ilmenite-type NiTiO3: theory against experiment

Néel temperature. Measurements give 23 K. Calculations give 13 K with r2SCAN+U.

Curie-Weiss temperature. In the lab it is -13 K (ilmenite, dc susceptibility) and -11 K. Calculations give -1 K with r2SCAN+U.

Density. In the lab it is 5 g/cm³ (hexagonal, 298 K), 5.08 g/cm³ and 5.097 g/cm³. Calculations give 5.07 g/cm³ with r2SCAN+U, 5.013 g/cm³ with PBE, 5.103 g/cm³ with HSE06, 5.13 g/cm³ with r2SCAN, 5.234 g/cm³ with PBEsol and 5.17 g/cm³ with r2SCAN+rVV10.

Formation energy. Measurements give -1202 kJ/mol, or -2.492 eV/atom (formation enthalpy, 298 K, Kubaschewski's thermochemical tables). Calculations give -2.186 eV/atom with vdW-DF-cx, -2.13 eV/atom with revTPSS, -2.247 eV/atom with optB86b-vdW, -2.267 eV/atom with vdW-DF3-opt2, -2.476 eV/atom with r2SCAN, -2.139 eV/atom with PBEsol, -1.928 eV/atom with RPBE, -2.079 eV/atom with PBE, -2.581 eV/atom with HSEsol, -2.823 eV/atom with r2SCAN0, -1.935 eV/atom with revPBE, -2.546 eV/atom with PBE0, -2.349 eV/atom with LDA and -2.527 eV/atom with HSE06.

Magnon bandwidth. In the lab it is 3.7 meV (highest magnon energy, at 2.4 K, by inelastic neutron scattering, on a single crystal). Calculations give 4.6 meV with r2SCAN+U.

Lattice constant a. Experiment gives 5.031 Å (ilmenite, 298 K) and 5.028 Å (single crystal, 100 K, single-crystal X-ray diffraction). Calculations give 5.066 Å with PBE, 5.021 Å with PBE0, 5.09 Å with revPBE, 5.029 Å with r2SCAN, 5.015 Å with r2SCAN+D4, 4.947 Å with LDA, 5.039 Å with rev-vdW-DF2, 5.07 Å with LAK, 5.062 Å with B3LYP, 5.025 Å with HSE06, 5.047 Å with optB88-vdW, 5.018 Å with vdW-DF-cx, 5 Å with AM05 and 5.005 Å with PBEsol.